formula  symmetry  method  bulk modulus [GPa]  observed
MgVO$_{3}$  Cmcm  r2SCAN+U  120  -
Mg2NbN3  Ama2  r2SCAN meta-GGA  108  -
Fe$_{3}$Ni$_{4}$Zn  P4/mmm  r2SCAN meta-GGA  188  -
CsCeMnCl$_{7}$  P4$_{2}$/mmc  r2SCAN+U  18  -
PaFe4Ni8  I4/mmm  r2SCAN meta-GGA  191  -
double perovskite La$_{2}$FeCrO$_{6}$  P2$_{1}$/c  r2SCAN+U  180  -
half-Heusler ZrRuSb  -  r2SCAN meta-GGA  148  -
La$_{5}$Th$_{8}$PuAm  P3m1  r2SCAN meta-GGA  36  -
YV$_{4}$S$_{8}$  P6$_{3}$/mmc  r2SCAN meta-GGA  69  -
silicon nitride  Pnma  r2SCAN meta-GGA  279  Si3N4 (P63/m): bulk modulus = 270 GPa (equation of state)
Ti$_{2}$TcO$_{6}$  Imm2  r2SCAN meta-GGA  187  -
La2Fe2GaGe2Si  P1  r2SCAN meta-GGA  91  -
FeBe$_{2}$B$_{2}$  Pnnm  r2SCAN meta-GGA  177  -
ZrOsB$_{2}$  Pnma  r2SCAN meta-GGA  260  -
MnIr$_{2}$  P$\bar{3}$m1  r2SCAN meta-GGA  268  -
YNi$_{2}$Pd$_{4}$  Cmmm  DFT (PBEsol)  166  -